Calculated properties

## Cu₅Ni₂ in C2/m, monoclinic
DFT (r2SCAN) results
lattice parameter a: 8.306 Å
unit cell dimension b: 2.504 Å
length of lattice vector c: 7.523 Å
crystallographic density D_x: 9.280 g/cm^3
average nearest-neighbour interatomic distance: 2.487 Å
lattice angle β of the conventional cell: 95.72 deg

## ordered Si₀.₅Ge₀.₅ in P1, triclinic, neutral interstitial H atom, Ge-rich case, periodic cell with 36 atoms
DFT (r2SCAN) results
remark: doubtful: it includes the strain energy of another functional's geometry
formation energy: 1.41 eV

## (11-20) SnSi₂Ge₃ surface in P3m1, trigonal, film thickness: 8.2 Å, termination: H
PET-OMAD-S (machine-learned potential) results
surface energy referenced to the bulk and molecular H₂: 0.205 J/m²

## γ-gallium monoselenide in R3m, rhombohedral, two-dimensional structure, 1 monolayer
HSE06@PBE results
calculated smallest direct gap: 3.009 eV
observed: GaSe (R3m): band gap = 3.0 eV (film, doped, 2 layers, 77 K, Scanning tunnelling spectroscopy)